| Crystal | Symmetry | System | Functional | Volume [Å³/atom] | expt. |
|---|---|---|---|---|---|
| CdHgTe2 (cadmium mercury telluride) | No. 156 | - | PW91 | 36.5 | - |
| Mn2Ir5ZnP2 (manganese iridium zinc phosphide) | No. 55 | - | PBE | 14.5 | - |
| HfNbO4 (hafnium niobium oxide) | No. 166 | +3.6% [0001] uniaxial strain | PBE | 10.8 | - |
| BaTiO3 | Amm2 | - | MACE-MPA-0 (machine-learned potential) | 13.5 | volume 12.87 Å³/atom (diffraction) |
| GaSbP2 | No. 115 | - | PET-OMAD-S (machine-learned potential) | 24.0 | - |
| nickel germanide | No. 194 | - | LDA | 13.3 | NiGe (Pnma): volume 13.40 Å³/atom (diffraction) |
| HfZr3S8 (hafnium zirconium sulfide) | No. 1 | -2.4% [100] uniaxial strain | CHGNet 0.3.0 (machine-learned potential) | 20.5 | - |
| CdMnSeTe | No. 8 | +1.5% [100] uniaxial strain | SevenNet-l3i5 (machine-learned potential) | 30.8 | - |